tetragonal Ca₂ScNbO₆ (space group P4/mmm) | GGA-PBE | cell volume per atom 13.2 Å3/atom
rock-salt ScS | MACE-MPA-0 (machine-learned potential) | cell volume per atom 17.6 Å3/atom; vs experiment: volume 17.23 Å³/atom (diffraction)
orthorhombic WMoN₂ (space group Imm2), uniaxial [100] strain of +1% | r²SCAN | cell volume per atom 10.2 Å3/atom
tetragonal Ta₂Si₃C₅ (space group I-4m2), (001) plane strained biaxially by -0.8% | PET-OMAD-S (machine-learned potential) | cell volume per atom 11.7 Å3/atom
monoclinic Sn₂SiGe₇C₁₀ (space group C2) | PET-OMat-S+D3(BJ) (machine-learned potential) | cell volume per atom 12.5 Å3/atom
Zn2HfSnO6 (space group R3), +2.4% biaxial strain in the (11-20) plane | SevenNet-0 (machine-learned potential) | cell volume per atom 12.1 Å3/atom
NaCl-type BaSe, at 1.5 GPa | PET-MAD-S 1.6+D3(BJ) (machine-learned potential) | cell volume per atom 34.8 Å3/atom; vs experiment: BaSe (Fm-3m) at ambient pressure: volume 35.94 Å³/atom (diffraction)
rock-salt CaO | GGA-PBEsol | cell volume per atom 13.6 Å3/atom; vs experiment: volume 13.92 Å³/atom (298 K, diffraction)
InBa2NbO6 (space group P4/mmm) | GGA-PBEsol | cell volume per atom 14.3 Å3/atom
orthorhombic Ba₂SnTiO₆ (space group Amm2), uniaxial [010] strain of -1.5% | GGA-PBEsol | cell volume per atom 13.4 Å3/atom
triclinic H₂SeO₃ (space group P1) | rev-vdW-DF2 | cell volume per atom 10.9 Å3/atom
tetragonal Cd₆S₃Se₂Te (space group P4/mmm), at 2 GPa | CHGNet 0.3.0 (machine-learned potential) | cell volume per atom 23.1 Å3/atom